First-principles data

wurtzite GaAs by r²SCAN (remark: without LO-TO splitting) => highest zone-center phonon 265 cm-1 [expt.: GaAs (P63mc): highest zone-centre phonon 267 cm⁻¹ (nanostructure, Raman scattering at room temperature)]